Simulation summary

We ran DFT (LDA) on PdSe2 [P63/mmc] and found that its enthalpy of formation is -0.1 eV per atom.
When RuCoNiSi6 [Imm2] (at a pressure of 4 GPa) is calculated with DFT-PBEsol, the longest Ni–neighbour distance in the first coordination sphere is 2.331 Å and the relative volume change is -2.064 %.
We ran DFT-PBE on MnFeCo [I4mm] (-2% uniaxial strain parallel to [100]) and found that its net spin moment is 2.0 μB/atom.
When ZnPb3 [P63/mmc] is calculated with DFT-PBE, the volume per atom is 29 Å³ per atom.
When ordered Sc0.4In0.4Al0.2N [R3m] is calculated with DFT-PBEsol, the average electron effective mass is 0.40 mₑ.
When chalcopyrite BeSiN2 [I-42d] is calculated with DFT-PBEsol (remark: without LO-TO splitting), the ω_max(Γ) is 884 cm^-1.
When W4Mo3 [C2/m] (+1.5% uniaxial strain parallel to [001]) is calculated with EAM (force field), the volume per atom is 16 Å³ per atom.
We ran DFT (r2SCAN) on A7 Sb and found that its volume per atom is 31 Å³ per atom. Experiment gives Sb (R-3m) a volume of 30.14 Å³/atom (diffraction).
We ran PBE+D3(BJ) on ordered Hg0.4Zn0.6S0.8Se0.2 [Imm2] (sheared by +4.5% between the [100] and [010] axes) and found that its theoretical VBM–CBM gap is 0.5 eV.
When ordered PtNi3Ge0.5Si3.5 [Pm] ((001) biaxial strain, ε∥ = -3%, ε⊥ = 0) is calculated with DFT-PBE, the average DOS within approximately ±0.4 eV of the Fermi level is 0.304 states/eV per atom, the strain energy per atom is 31.46 meV atom⁻¹ and the average in-plane stress (σxx + σyy)/2 (tensile > 0) is -13.66 GPa.
We ran DFT-PBEsol on WZ InAs (remark: doubtful) and found that its elastic constant C44 is 20.63 GPa, its VRH Poisson's ratio is 0.310, its Vickers hardness predicted by an empirical model is 3.643 GPa, its longitudinal wave speed cL in a polycrystal is 3.966 km/s, its polycrystalline transverse sound velocity is 2.079 km/s and its Debye temperature (elastic) is 227.4 K. In experiments on InAs (F-43m), the Poisson's ratio is 0.3, the longitudinal speed of sound is 4.2 km/s and the transverse speed of sound is 2.35 km/s. In experiments on InAs (sphalerite, F-43m), the Vickers hardness is 3.3 GPa and the Debye temperature is 249 K.
We ran DFT-PBEsol on ordered Cs0.5Rb0.5Cl0.5I0.5 [P4mm] (-2.4% isotropic strain within the (001) plane) and found that its strain along the (001) plane normal is 2.246 %.
When PtSiC [F-43m] is calculated with PET-OMat-S (machine-learned potential) (remark: without LO-TO splitting), the ω_max(Γ) is 321 cm^-1.
We ran DFT (r2SCAN) on rutile SnO2 [P42/mnm] and found that its volume per atom is 12 Å³ per atom. When it is measured, the volume is 11.92 Å³/atom (diffraction).
We ran SevenNet-l3i5 (machine-learned potential) on FeB-type HfSi [Pnma] (sheared by +3% between the [001] and [010] axes) and found that its strain energy per atom is 2.918 meV atom⁻¹ and its shearing stress is 1.816 GPa.
We ran DFT-PBEsol on B2 RuZr [Pm-3m] and found that its a is 3.232 Å, its density is 9.456 g/cm³ and its mean NN distance is 2.799 Å. Experiment gives it a = 3.253 Å (diffraction).
When ordered CdS0.5Te0.5 [P3m1] (-0.5% uniaxial strain parallel to [11-20]) is calculated with PBE+D3, the strain energy per atom is 0.075 meV atom⁻¹ and the σ_uniaxial (tensile > 0) is -0.168 GPa.
We ran DFT (r2SCAN) on CdCu3O4 [Pm] ((001) biaxial strain, ε∥ = +3.6%, ε⊥ = 0) and found that its density of states at the Fermi level is 0.667 states/eV per atom.
We ran DFT-PBEsol on MoSeO4 [P2/m] (at a pressure of 5 GPa) and found that its net spin moment is 0.0 μB/atom.
We ran PW91 on CoAs3 [Im-3] (using the CoP3 cell parameters) and found that its theoretical direct gap Eg,dir is 0.427 eV. Measurements on unstrained CoAs3 (skutterudite, Im-3) find a band gap of 0.25 eV (approximate).
We ran DFT-PBEsol on ZrMoN2 [P3m1] (using the TiMoN2 cell parameters) and found that its average DOS within approximately ±0.2 eV of the Fermi level is 0.473 states/eV per atom and its Fermi-surface average of vF is 2.520 10⁵ m/s.
We ran SevenNet-l3i5 (machine-learned potential) on Ag2AuCl3 [P-3m1] (remark: without LO-TO splitting) and found that its ω_max(Γ) is 158 cm^-1.
We ran PET-OMat-S (machine-learned potential) on SrPbSnTiO6 [I-4] (+1.5% isotropic strain within the (100) plane) and found that its volume per atom is 13 Å³ per atom.
When In2Al2NAs3 [Pm] is calculated with optB88-vdW, the average DOS within approximately ±0.2 eV of the Fermi level is 0.083 states/eV per atom.
When Mg5ZnO6 [P2/m] is calculated with DFT-PBEsol (remark: doubtful: it includes the strain energy of another functional's geometry), the enthalpy of formation is -2.5 eV per atom.
When InB2As3 [Fmm2] is calculated with r²SCAN+rVV10, the density is 4.663 g/cm³, the mean NN distance is 2.046 Å, the a is 7.303 Å, the b-axis length is 11.10 Å, the lattice parameter c is 6.349 Å and the ⟨dNN⟩ (As site, 2-fold coordination) is 1.969 Å.
When ordered CdSe0.5Te0.5 [R-3m] is calculated with DFT-PBEsol, the density is 7.255 g/cm³, the mean NN distance is 2.878 Å, the a is 4.090 Å, the lattice parameter c is 20.45 Å and the ⟨dNN⟩ (Cd site, 6-fold coordination) is 2.914 Å.
We ran HSE06@PBE on Cs3AlO3 [P21/c] and found that its theoretical direct gap Eg,dir is 4.177 eV.
When ordered Cs0.5Rb0.5GeBr3 [Pm] is calculated with PET-OMAD-S (machine-learned potential), the enthalpy of formation is -1.2 eV per atom.
We ran DFT-PBE on PbSi3C2Ge2 [P3m1] and found that its average DOS within approximately ±0.2 eV of the Fermi level is 0.212 states/eV per atom.
We ran DFT-PBEsol on NiSi [Pmmn] (-2.4% uniaxial strain along [010]) (remark: without LO-TO splitting) and found that its ω_max(Γ) is 416 cm^-1. When NiSi (Pnma) is measured, the highest zone-centre phonon is 398 cm⁻¹ (film, Raman scattering at room temperature).
We ran DFT-PBE on a nanosheet of Bi2SSeTe and found that its average electron effective mass is 0.10 mₑ.